Computed values

Q: What does r²SCAN give for LiAlSi [F-43m]?
A: The volume is 17.3 Å³/atom.
Experimentally, it has a volume of 17.38 Å³/atom (diffraction).